First-principles data

| formula | symmetry | case | expt. | functional | remark | result |
|---|---|---|---|---|---|---|
| Ti | Im-3m | at 3 GPa | Ti (Im-3m) at ambient pressure: volume 17.68 Å³/atom (298 K, diffraction) | PET-OMAD-S (machine-learned potential) | - | volume 16.0 Å³/atom |
| trigonal niobium titanium carbide Nb2TiC3 | P-3m1, No. 164 | - | - | PET-MAD-S 1.6 (machine-learned potential) | - | volume 10.9 Å³/atom |
| orthorhombic copper zinc aluminum phosphide CuZnAlP2 | Pmmm, No. 47 | - | - | PBE | - | volume 18.2 Å³/atom |
| rhombohedral scandium bismuth iron oxide ScBi2FeO6 | R3, No. 146 | applied [11-20]–[0001] shear of +4.5% | - | revPBE | not the ground state | magnetic moment 0.50 μB/atom |
| wurtzite AlSb | P63mc | -0.75% uniaxial strain along [0001] | - | RPBE+D3 | - | lowest optical phonon at the zone centre (negative if imaginary) 45.50 cm⁻¹ |
| 2H graphite (carbon) | - | ε_biax = -0.5% in the (0001) plane | - | r²SCAN+rVV10 | - | lowest optical phonon at the zone centre (negative if imaginary) 46.59 cm⁻¹ |
| tetragonal thallium gallium disulfide | I4/mcm, No. 140 | - | TlGaS2 (monoclinic layered, C2/c): band gap 2.46 eV (300 K) | GW (G0W0@PBE) | - | computed band gap 1.42 eV |
| monoclinic Co2GeSi | P21/m, No. 11 | - | - | optB86b-vdW | - | magnetic moment 0.05 μB/atom |
| tetragonal lead cadmium sulfide PbCd4S5 | I4/mmm, No. 139 | - | - | PBEsol | - | density of states within about 0.2 eV of the Fermi level 0.084 states/eV per atom |
| rhombohedral scandium indium oxide ScInO3 | R3c, No. 161 | ε_biax = +0.5% in the (10-10) plane | - | RPBE | - | energy relative to the unstrained cell 0.470 meV/atom; mean in-plane stress, positive in tension 1.140 GPa |
| orthorhombic Zr4CN3 | Cmmm, No. 65 | -1% uniaxial deformation along [001] | - | LDA | - | volume 11.7 Å³/atom |
| KInS2 | R-3m | - | - | PBE | - | computed smallest direct gap 2.238 eV |
| monoclinic Ni3PtSiGe3 | Pm, No. 6 | ε_biax = +1.6% in the (001) plane | - | PBEsol | - | volume 13.8 Å³/atom |
| Nb7Co6 | R-3m | -0.75% biaxial strain in the (0001) plane | - | LDA | - | density of states within about 0.4 eV of the Fermi level 1.129 states/eV per atom |
| hexagonal palladium sulfide | P63mc, No. 186 | - | - | PBEsol | - | density of states within about 0.2 eV of the Fermi level 0.904 states/eV per atom; mean Fermi velocity 4.204 10⁵ m/s |
| GeZn2PSb | P4mm | at 6 GPa | - | PBE | - | lattice constant a 3.823 Å; lattice constant c 6.925 Å; density 5.843 g/cm³; mean distance to the nearest neighbour 2.640 Å; shortest distance from Zn to its first shell of neighbours 2.588 Å; longest distance from Zn to its first shell of neighbours 2.919 Å |
| In2TeS | R-3m | - | - | PET-OMat-S (machine-learned potential) | - | elastic constant C44 13.41 GPa; Poisson's ratio (Hill average) 0.375; longitudinal speed of sound in a polycrystal 3.255 km/s; transverse speed of sound in a polycrystal 1.457 km/s; elastic Debye temperature 163.2 K |
| Zr5Sn3 | P63/mcm | - | - | PW91 | - | volume 23.1 Å³/atom |
| inverse perovskite SnCa3O | - | - | - | PBE | - | shear modulus (Hill average) 45.79 GPa; Young's modulus (Hill average) 107.4 GPa; elastic constant C11 106.9 GPa; elastic constant C12 28.67 GPa; elastic constant C44 50.89 GPa |
| In2Ga2SSe3 | P3m1 | +2% biaxial strain in the (0001) plane | - | PBEsol | doubtful: the gap is so narrow that the bands may be inverted | electron effective mass 0.10 m_e |
| HfSTe | - | atomically thin sheet, biaxial strain ε_∥ = +2% | - | PET-MAD-S 1.6 (machine-learned potential) | without LO-TO splitting | highest zone-center phonon 266 cm-1 |
| tetragonal copper(I) sulfide | - | -0.5% uniaxial deformation along [110] | unstrained Cu2S (P43212): volume 15.02 Å³/atom (diffraction) | r2SCAN | - | volume 14.5 Å³/atom |
| monoclinic magnesium cadmium zinc sulfide MgCdZn2S4 | Pm, No. 6 | lattice fixed to that of MgCdZn2Se4 | - | PBE | - | mean distance to the nearest neighbour 2.510 Å; mean distance from the S site to its 4 nearest neighbours 2.561 Å |
| rhombohedral calcium titanate | R3m, No. 160 | - | - | PBEsol | - | hole mass (harmonic mean over directions) 1.228 m_e |